Experimentally, unstrained Ti2N (I41/amd) has a volume of 12.58 Å³/atom (diffraction). DFT-r2SCAN predicts that δ′-Ti2N (space group I41/amd) (-3% biaxial strain in the (001) plane) has an atomic volume of 12.0 A^3/atom. When unstrained Li3PO4 (Pmn21) is measured, the volume is 9.72 Å³/atom (diffraction). DFT-PBE predicts that β-Li₃PO₄ (+0.8% uniaxial strain along [001]) has an atomic volume of 10.0 A^3/atom. PET-MAD-S 1.6 (machine-learned potential) gives tetragonal Ba₄BiSb (space group I4mm, #107) (-0.8% biaxial strain in the (001) plane) an atomic volume of 43.1 A^3/atom. DFT-r2SCAN gives Zn6GaAl3O12 (space group Cm) an atomic volume of 10.7 A^3/atom. DFT-PBE predicts that tetragonal BaSnO₂ (space group P4mm, #99) (-1.5% biaxial strain in the (001) plane) has an atomic volume of 19.6 A^3/atom. PET-OMat-S (machine-learned potential) predicts that tetragonal Sn₂FeNbO₆ (space group P4/mmm, #123) (at 3 GPa) has an atomic volume of 12.8 A^3/atom. In experiments on unstrained WB (I41/amd), the volume is 10.27 Å³/atom (diffraction). DFT-PBEsol gives α-WB (space group I4₁/amd, #141) (-2% uniaxial strain along [110]) an atomic volume of 10.2 A^3/atom. DFT-PBE predicts that trigonal C₃Si (space group P3m1, #156) has an atomic volume of 8.2 A^3/atom. When Co (Fm-3m) is measured, the volume is 11.13 Å³/atom (diffraction). DFT (LDA) gives tetragonal Co (space group I4/mmm, #139) an atomic volume of 10.2 A^3/atom. MACE-MPA-0 (machine-learned potential) predicts that orthorhombic ordered Sc₀.₇₅Al₀.₂₅N (space group Cmmm, #65) has an atomic volume of 10.8 A^3/atom. DFT-PBE gives orthorhombic PrFe₂Se₄ (space group Cccm, #66) an atomic volume of 23.9 A^3/atom. Stillinger-Weber (force field) gives trigonal ordered Cd₀.₅Zn₀.₅S₀.₅Se₀.₅ (space group P3m1, #156) (-1.5% biaxial strain in the (0001) plane) an atomic volume of 23.1 A^3/atom.